| compound | symmetry | system | lab value | theory | remark | calculated band gap [eV] |
|---|---|---|---|---|---|---|
| zinc-blende CHf | F4̄3m | (110) surface plane, film 3.5 angstroms in thickness | - | PBEsol | - | 0.63 |
| ordered Si₀.₅Ge₀.₅ | Pmma | - | Si0.5Ge0.5 (alloy, amorphous): optical gap 1.43 eV (film, hydrogenated a-Si,Ge:H, about 50 at.% Ge, magnetron sputtered, Tauc plot) | LDA | - | 0.28 |
| AlAsIn₂P₂ | P3m1 | (112̄0) surface plane, film 10.4 angstroms in thickness | - | PW91 | - | 1.15 |
| AlAs₂In₂P | Cm | (010) surface plane, film 8.2 angstroms in thickness | - | HSE06@PBE | - | 1.93 |
| TaNbN2 | P-3m1 | (10-10) surface, 7.6 Å film | - | PBE | - | 0.00 |
| GeHfO₄ | I4₁/a | (001) surface plane, film 10.4 angstroms in thickness | - | HSE06@PBE | - | 5.63 |
| N₂W | P6̄m2 | - | - | PBE | - | 1.08 |
| half-Heusler NiSiTi | - | (110) surface plane, film 3.9 angstroms in thickness | - | PBE | doubtful: the gap is so narrow that the bands may be crossed or inverted | 0.11 |
| ordered Hg₀.₄Zn₀.₆S₀.₈Se₀.₂ | R3m | - | - | PBE | - | 0.76 |
| BaHgO2 | R-3m | (11-20) surface, 6.3 Å film | - | PBE0@PBE | - | 4.12 |
| ordered W₀.₅Mo₀.₅Si₂ | Cmmm | (010) surface plane, film 7.8 angstroms in thickness | - | PBE | - | 0.00 |
| ordered Hf₀.₂₅Zr₀.₇₅O₂ | C2/m | - | - | GW (G0W0 from PBE) | - | 5.24 |
| As₂Ta | C2/m | (100) surface plane, film 8.1 angstroms in thickness | - | HSE06 | - | 0.00 |
| ordered Mg₀.₅Cd₀.₅S | P3m1 | (112̄0) surface plane, film 10.2 angstroms in thickness | - | r2SCAN+rVV10 | - | 2.84 |
| MgS₂SeZn₂ | P3m1 | (112̄0) surface plane, film 7.9 angstroms in thickness | - | PBEsol | - | 2.37 |
| ordered AgCl₀.₅Br₀.₅ | R3̄m | (112̄0) surface plane, film 5.9 angstroms in thickness | - | HSE06@PBE | - | 2.10 |
| zinc-blende CdS | F-43m | (110) surface, 6.3 Å film | bulk CdS (cubic, F-43m): band gap 2.5 eV (298 K) | PBEsol | - | 1.73 |
| Ba2ZrTiO6 | P4/mmm | - | Ba2ZrTiO6 (alloy, Pm-3m): band gap 3.3 eV (diffuse reflectance) | GW (G0W0 from PBE) | - | 3.70 |
| BeS₂SeZn₂ | P3m1 | (112̄0) surface plane, film 3.7 angstroms in thickness | - | GLLB-SC | - | 5.47 |
| AuYZn₄ | P6/mmm | - | - | PBE | - | 0.00 |
| IrPtSi₂ | P2₁/m | (010) surface plane, film 3.5 angstroms in thickness | - | PBEsol | - | 0.00 |
| ordered In₀.₇₅Ga₀.₂₅Se | Cm | two-dimensional crystal, layer number N = 1 | - | PBE+D4 | - | 1.62 |
| ordered GaSe₀.₅S₀.₅ | - | two-dimensional crystal | - | HSE06@PBE | - | 2.83 |
| ordered Sn₀.₂₅Ge₀.₂₅Si₀.₅O₂ | C2 | - | - | HSE06@PBE | - | 5.30 |
| ordered In₀.₇₅Ga₀.₂₅Te₀.₂₅Se₀.₇₅ | Cm | - | - | HSE06@PBE | - | 0.88 |
| AsLi₃ | Pm3̄m | - | - | r2SCAN | - | 0.00 |
| BSb | F4̄3m | - | - | LDA | - | 0.85 |
| ordered Ba₀.₅Sr₀.₅HfO₃ | Cmmm | - | - | HSE06@PBE | - | 5.32 |
| BaSrBi | Imm2 | (100) surface, 7.7 Å film | - | PBE+D3 | - | 0.00 |
| BaSi | Cmcm | (001) surface plane, film 16.4 angstroms in thickness | - | PBEsol | - | 0.00 |
| CdCl₂ | R3̄m | two-dimensional crystal, 2-layer | bulk CdCl2 (R-3m): band gap 6.4 eV (single crystal, near-normal-incidence reflectance) | HSE06@PBE | - | 5.09 |
| AlNaO₆Si₂ jadeite | - | - | - | PBE | - | 5.26 |